Computed values

| formula | space group | case | theory | calculated minimum direct energy gap [eV] | measured |
|---|---|---|---|---|---|
| wurtzite GaN | P63mc | +0.8% biaxial strain in the (11-20) plane | HSE06@PBE | 3.044 | unstrained GaN (hexagonal, P63mc): band gap 3.44 eV (298 K) |
| NaHF2 | R-3m | - | GW (G0W0@PBE) | 11.49 | - |
| GaBP2 | P3m1, trigonal | +2% equibiaxial strain in (0001) | GW (G0W0@PBE) | 1.576 | - |
| orthorhombic SiS2 | - | +1.2% equibiaxial strain in (100) | HSE06@PBE | 4.183 | - |
| Zn2SeTe | P-4m2 | - | AM05 | 0.990 | ZnSe0.5Te0.5 (alloy, F-43m): band gap 2.3 eV |
| NaI | Fm-3m | - | DFT (PBE) | 3.565 | band gap 5.9 eV (rock salt, mostly low-temperature values) |
| BaCO3 | R3m, rhombohedral | +4.5% [0001] uniaxial strain | HSE06@PBE | 6.453 | - |
| Ca2ZnN2 | I4/mmm | - | DFT (PBE) | 0.978 | smallest direct gap 1.9 eV (crystalline Ca2ZnN2, powder) |
| Al2InN3 | P3m1, trigonal | +1.5% equibiaxial strain in (0001) | hybrid DFT (HSE06) | 2.371 | - |
| SrC2-I | - | - | GW (G0W0@PBE) | 4.389 | - |
| fluorite CdF2 | - | -1.6% equibiaxial strain in (001) | DFT (PBEsol) | 3.332 | unstrained CdF2 (Fm-3m): smallest direct gap 8.4 eV |
| lonsdaleite (C) | P63/mmc, hexagonal | - | DFT (PBEsol) | 4.914 | C (diamond): smallest direct gap 7.3 eV (E0' transition) |
| B2NP | P-4m2 | - | GW (G0W0@PBE) | 2.223 | - |
| MoSi2-type Al2Os | - | +1% (110) biaxial strain, out-of-plane dimension fixed | HSE06@PBE | 1.972 | - |
| rutile SnO2 | P42/mnm, tetragonal | -1.5% equibiaxial strain in (001) | HSE06@PBE | 2.911 | unstrained SnO2 (P42/mnm): band gap 3.6 eV (bulk) |
| BiAgCs2Cl6 double perovskite | - | - | HSE06@PBE | 3.878 | - |